Simulation summary

Crystal & Space group & System & Theory & Remark & Volume per atom [Å³ per atom] & experiment \\
\hline
Ni₂SrP₂ & I4/mmm & under biaxial strain of +2.4% in the (110) plane & rMS-RPBEl & - & 17.5 & - \\
Ga₂Mo & P6₂22 & - & PBEsol & - & 17.4 & - \\
rock-salt HgS & Fm-3m & - & rev-vdW-DF2 & - & 21.2 & HgS (F-43m): volume = 25.05 Å³/atom (diffraction) \\
BiNaS₂ & I4₁/amd & uniaxial strain ε = +1% along [110] & r2SCAN & - & 23.4 & - \\
HfS₂ & P-6m2 & - & rev-vdW-DF2 & - & 22.5 & - \\
GaIn₆P₆Sb & R3m & - & r2SCAN & - & 26.2 & - \\
Bi₃Sc₄S & Cmmm & - & SevenNet-l3i5 (machine-learned potential) & - & 25.1 & - \\
Bi₄Cu₃La₃ & I-43d & uniaxial strain ε = -1% along [110] & PBEsol & - & 24.5 & - \\
Hg₄SrGe₃ & P4/mmm & - & optB88-vdW & - & 24.9 & - \\
Hf₃C₂N & P-3m1 & - & HSE06 & - & 12.2 & - \\
FeAu2In & Pmmm & -1.5% uniaxial strain along [100] & PBEsol & - & 16.5 & - \\
Rh3Ni7 & C2/m & -2% biaxial strain in the (100) plane & PBEsol & - & 11.2 & - \\
NbTaLa₂O₈ & C2 & under biaxial strain of -2.25% in the (100) plane & PBEsol & - & 13.1 & - \\
PtS & P42/mmc & +1.5% biaxial strain in the (001) plane & GFN1-xTB (tight binding) & doubtful: it relaxed to a cell whose proportions differ from the given one's by over 8% & 18.9 & unstrained PtS (P42/mmc): volume = 18.36 Å³/atom (diffraction) \\
Hg₅Cu₄Mn & P4/mmm & under biaxial strain of +1.2% in the (001) plane & PBEsol & - & 16.1 & - \\
SnPb₂Mg₂Se₅ & I4/mmm & under 2 GPa & PBEsol & - & 24.3 & - \\
ZrAg₂Cs₂Se₄ & P1 & - & PBEsol & - & 31.9 & - \\
SnTe₂ & P6₃mc & under biaxial strain of -2% in the (0001) plane & LDA & doubtful: it relaxed to a cell whose proportions differ from the given one's by over 8% & 28.8 & - \\
V₃CuO₈ & C2/m & under biaxial strain of +1% in the (010) plane & r2SCAN & - & 12.2 & - \\
Al₂NiCo & Pmma & under biaxial strain of -1% in the (010) plane & r2SCAN & - & 11.4 & - \\
Pb₂MgCaP₄ & I-42m & - & PBEsol & - & 28.2 & - \\
MoTaN & P4/nmm & - & r2SCAN & - & 12.4 & volume = 12.34 Å³/atom (diffraction) \\
PtSeO₄ & Cmcm & - & r2SCAN & - & 12.0 & - \\
post-aragonite CaCO₃ & - & under 8 GPa & rSCAN & - & 9.6 & CaCO3 (R-3c) at ambient pressure: volume = 12.25 Å³/atom (295 K, diffraction) \\
thiourea (CH₄N₂S) phase VI & - & under 4 GPa & r2SCAN+D3(BJ) & - & 8.7 & - \\
stannite Cu2CdSnS4 & I-42m & - & vdW-DF3-opt2 & - & 21.2 & - \\
GaWI₆ & F-43m & - & PBEsol & - & 39.2 & - \\
C₁₆H₄₈Ge₄Al₂P₂ & P-1 & - & rVV10 & - & 9.9 & - \\
C14H9I & Pnma & - & vdW-DF3-opt1 & - & 10.7 & volume = 11.48 Å³/atom (293 K, diffraction) \\
C26H26Cl2N2S3 & P-1 & - & PET-MAD-S 1.6+D3(BJ) (machine-learned potential) & - & 10.7 & - \\
WV2CN2 & I4/mmm & - & HSE06 & - & 9.1 & - \\
Al₂Cu₄Y & I4/mmm & under biaxial strain of -2.4% in the (001) plane & PET-MAD-S 1.6 (machine-learned potential) & - & 14.2 & - \\